{"compound": "β-N4Si3", "space_group": "P6_3/m", "system": "P63/m symmetry prior to optimization", "experiment": "C33 574 GPa (single crystal, Brillouin scattering), C44 106 GPa (β, ceramic, single-crystal constants from X-ray elastic constants via Kröner model, pressureless sintered, X-ray diffraction sin²ψ)", "method": "vdW-DF", "elastic constant C33 [GPa]": 513.6, "elastic constant C44 [GPa]": 103.9}
{"compound": "rhombohedral ordered Ga0.5Al0.5Sb", "space_group": "R3m", "experiment": "Ga0.5Al0.5Sb (alloy, F-43m): Knoop hardness 3.29 GPa (polycrystal)", "method": "PBE", "elastic constant C33 [GPa]": 95.76, "elastic constant C44 [GPa]": 25.73, "Poisson's ratio (Hill average)": 0.243, "Vickers hardness (empirical estimate) [GPa]": 4.375, "longitudinal speed of sound in a polycrystal [km/s]": 4.266, "transverse speed of sound in a polycrystal [km/s]": 2.484}
{"compound": "ScInN2", "space_group": "P4/mmm", "method": "r²SCAN", "elastic constant C33 [GPa]": 317.0, "elastic constant C44 [GPa]": 141.2}
{"compound": "CNb2Sb MAX phase", "method": "PBEsol", "elastic constant C33 [GPa]": 284.2, "elastic constant C44 [GPa]": 116.5, "Poisson's ratio (Hill average)": 0.313, "longitudinal speed of sound in a polycrystal [km/s]": 5.903, "transverse speed of sound in a polycrystal [km/s]": 3.082, "elastic Debye temperature [K]": 411.6}
{"compound": "rhombohedral BaF4Pb", "space_group": "R-3m", "method": "PBE", "elastic constant C33 [GPa]": 89.50, "elastic constant C44 [GPa]": 23.61, "Poisson's ratio (Hill average)": 0.334, "longitudinal speed of sound in a polycrystal [km/s]": 3.854, "transverse speed of sound in a polycrystal [km/s]": 1.924, "elastic Debye temperature [K]": 240.1}
{"compound": "hexagonal BN", "space_group": "P-6m2", "system": "P-6m2 symmetry prior to optimization", "experiment": "BN (cubic, F-43m): Poisson's ratio 0.15", "method": "rev-vdW-DF2", "elastic constant C33 [GPa]": 36.54, "elastic constant C44 [GPa]": 6.22, "Poisson's ratio (Hill average)": 0.220}
{"compound": "trigonal Se", "experiment": "C33 83.6 GPa (single crystal), C44 18.3 GPa (at room temperature, on a single crystal), Poisson's ratio 0.27", "method": "PBE+D3", "remark": "doubtful: it relaxed to a cell whose proportions differ from the given one's by over 8%", "elastic constant C33 [GPa]": 88.06, "elastic constant C44 [GPa]": 28.62, "Poisson's ratio (Hill average)": 0.194}
{"compound": "hexagonal MoS8SnW2", "space_group": "P-6m2", "method": "GFN1-xTB (tight binding)", "remark": "doubtful: it relaxed to a cell whose proportions differ from the given one's by over 8%", "elastic constant C33 [GPa]": 98.36, "elastic constant C44 [GPa]": 4.72}